DFT results

- hexachlorobenzene (C6Cl6): r2SCAN+D4 electron effective mass 0.87 electron masses
- cubic Cs2CuIrI6 in #225: r²SCAN volume 35.8 Å³ per atom
- cubic Mo15Ru in #221: PET-OMat-S (machine-learned potential) bulk modulus 246 GPa
- trigonal TiVCSi in #164, -2.4% uniaxial strain along [0001]: PBEsol density of states within about 0.2 eV of the Fermi level 0.421 states/eV per atom, energy relative to the unstrained cell 5.943 meV/atom, uniaxial stress, positive in tension -6.963 GPa
- trigonal Co3AgCu4In4 in #156: PET-OMat-S (machine-learned potential) lowest optical phonon at the zone centre (negative if imaginary) 30.54 cm⁻¹
- orthorhombic Fe3GeN in #63: r²SCAN density of states within about 0.2 eV of the Fermi level 0.611 states/eV per atom, spin polarisation near the Fermi level -47.33 %, largest spin moment on one atom 2.159 μB
- gamma-Ba4Ta2O9 in #176, -1.2% uniaxial strain along [1-100]: PBEsol volume 17.5 Å³ per atom; vs measured: unstrained Ba4Ta2O9 (P63/m): volume 17.83 Å³/atom (diffraction)
- monoclinic ordered Hf0.5Ti0.5Se2 in #8: r²SCAN (remark: doubtful: it includes the strain energy of another functional's geometry) formation energy -1.41 eV per atom
- Sc3Ni4Zn2 in C2/m: PBEsol formation energy -0.42 eV per atom
- trigonal TiSn2O6 in #163: r²SCAN volume 11.4 Å³ per atom
- trigonal Hf2ZrSn2Se10 in #164, +2% biaxial strain in the (0001) plane, other dimensions held: HSE06+D3 computed smallest direct gap 1.813 eV, energy relative to the unstrained cell 8.533 meV/atom, mean in-plane stress, positive in tension 2.554 GPa
- rhombohedral PbHfS3 in #148: GLLB-SC computed band gap 2.18 eV